Q: What does DFT-LDA give for orthorhombic CNNbV (#25)?
A: The DOS within ~0.2 eV of EF is 0.504 states/eV per atom.

Q: What does MACE-MPA-0 (machine-learned potential) give for monoclinic AsInV (#5) (remark: doubtful: it relaxed to a cell whose proportions differ from the given one's by over 8%)?
A: The volume is 18.9 Å3/atom.

Q: What does DFT (PBE) give for tetragonal FeMnNi6 (#123) (+2% biaxial strain parallel to (001), zero out-of-plane strain)?
A: The DOS within ~0.2 eV of EF is 0.724 states/eV per atom, the spin polarisation near the Fermi level is -46.29 %, the largest local spin magnetic moment μ_spin is 3.440 μB, the ΔE vs. the undeformed cell is 10.57 meV atom⁻¹ and the mean in-plane stress σ∥ (positive = tensile) is 7.215 GPa.

Task: estimate the DFT (PBEsol) result for tetragonal AgIr2Ni (#99).
Answer: volume 13.8 Å3/atom

Task: estimate the DFT (PBE) result for WTiV2S8 (C2/m).
Answer: mass per unit volume 4.439 g/cm^3, nearest-neighbor distance averaged over all atoms 2.338 Å, lattice parameter along the a axis 11.67 Å, unit-cell edge length b 6.520 Å, cell length c 5.802 Å and β (conventional cell) 90.37 °

Task: estimate the DFT (PBE) result for anti-Ruddlesden-Popper Sr4P2O (I4/mmm) (+4.5% biaxial strain in the (001) plane).
Answer: electron band mass 0.32 m_e

Task: estimate the MACE-MPA-0 (machine-learned potential) result for tetragonal BiNa2O6Ta (#123).
Answer: volume 13.7 Å3/atom

Task: estimate the DFT (PBEsol) result for trigonal Al2AsSb (#156) ((0001)-plane biaxial strain: -1%).
Answer: computed energy gap 0.46 eV

Q: What does GFN1-xTB (tight binding) give for orthorhombic S8VW3 (#25) (+1.6% [100] uniaxial strain)?
A: The DOS within ~0.4 eV of EF is 0.401 states/eV per atom, the ΔE vs. the undeformed cell is 2.233 meV atom⁻¹ and the σ (uniaxial, tension positive) is 2.515 GPa.

Q: What does PET-OMAD-S (machine-learned potential) give for Al6N5As (Pm)?
A: The volume is 12.1 Å3/atom.

Task: estimate the DFT-LDA result for tetragonal ClCu2F (#123).
Answer: heat of formation -0.65 eV/atom

Q: What does SCAN give for monoclinic HfN2Zr (#5)?
A: The DOS within ~0.4 eV of EF is 0.295 states/eV per atom.

Q: What does DFT (PBE) give for triclinic Mo6PbS4Se4 (#2) ((001)-plane biaxial strain: +0.5%)?
A: The ΔE vs. the undeformed cell is 0.029 meV atom⁻¹ and the mean in-plane stress σ∥ (positive = tensile) is 0.483 GPa.

Q: What does DFT (PBE) give for ErV4Cr4Fe4 (I4/mmm)?
A: The heat of formation is 0.00 eV/atom.

Q: What does DFT-LDA give for zinc-blende AlAs (sheared by +1.5% between the [001] and [110] axes) (remark: doubtful)?
A: The electron band mass is 0.31 m_e.
As measured, unstrained AlAs (zinc blende, F-43m) has an electron mass of 0.71 m_e (density-of-states).

Q: What does PET-OMat-S (machine-learned potential) give for potarite (HgPd) (#123)?
A: The C44 is 45.48 GPa, the Poisson's ratio (Voigt–Reuss–Hill average) is 0.371, the polycrystalline longitudinal elastic wave velocity vl is 3.320 km/s, the aggregate shear-wave velocity VS is 1.502 km/s and the θD^el is 192.1 K.

Q: What does DFT-LDA give for rhombohedral BiSbSe2Te (#160) ((0001)-plane biaxial strain: -1.5%)?
A: The volume is 27.8 Å3/atom.

Task: estimate the DFT (PBEsol) result for monoclinic CS4Sn (#12).
Answer: heat of formation 0.10 eV/atom

Task: estimate the RPBE result for orthorhombic Ge2Pb4SSe4Te (#38).
Answer: electron band mass 1.13 m_e

Task: estimate the DFT (PBE) result for rhombohedral CCoO3 (#167).
Answer: volume 9.5 Å3/atom
When it is measured, the volume is 9.39 Å³/atom (diffraction).

Task: estimate the DFT (PBE) result for monoclinic GePd4Si (#12) (remark: doubtful: it includes the strain energy of another functional's geometry).
Answer: heat of formation -0.50 eV/atom

Task: estimate the DFT (PBE) result for monoclinic IrPtSi4Ti2 (#6) ((100)-plane biaxial strain: -3%).
Answer: DOS within ~0.2 eV of EF 0.372 states/eV per atom

Q: What does HSE06 hybrid DFT give for rhombohedral FeMnO6Ti2 (#146) (under 3 GPa)?
A: The largest local spin magnetic moment μ_spin is 3.922 μB.

Task: estimate the TPSS result for NaAs (P212121) (at 2 GPa) (remark: doubtful: the cell may not be fully relaxed).
Answer: computed energy gap 0.76 eV

Task: estimate the DFT (PBE) result for tetragonal BrI2PbRb (#123).
Answer: volume 48.9 Å3/atom

Task: estimate the r2SCAN meta-GGA result for Cs2SnI6 (Fm-3m) (+2% uniaxial strain along [001]).
Answer: computed smallest direct gap 0.411 eV

Task: estimate the PBE+D3(BJ) result for orthorhombic AsClV (#38) ((100)-plane biaxial strain: -1.5%) (remark: doubtful).
Answer: largest local spin magnetic moment μ_spin 0.852 μB

Task: estimate the PBE+D3(BJ) result for ZnHgSe2 (P-6m2).
Answer: mass per unit volume 6.665 g/cm^3, nearest-neighbor distance averaged over all atoms 2.469 Å, lattice parameter along the a axis 4.131 Å, cell length c 14.29 Å and average nearest-neighbor distance at the 3-coordinate Zn site 2.465 Å

Task: estimate the MACE-MPA-0 (machine-learned potential) result for NiAs-type PdSb ((10-10)-plane biaxial strain: +1.5%) (remark: without LO-TO splitting).
Answer: highest Γ-point phonon frequency 170 cm⁻¹

Task: estimate the rev-vdW-DF2 result for β-Br4Ge (under 3 GPa).
Answer: computed smallest direct gap 2.501 eV

Task: estimate the rigid-ion Morse (force field) result for cubic Ba2O6SnZr (#225).
Answer: shear modulus (VRH average) 96.30 GPa, Hill Young's modulus EH 242.0 GPa, C11 307.7 GPa, C12 94.43 GPa, C44 89.98 GPa and Poisson's ratio (Voigt–Reuss–Hill average) 0.256

Task: estimate the DFT-LDA result for monoclinic NbO5Ta (#6) (remark: doubtful).
Answer: computed smallest direct gap 2.508 eV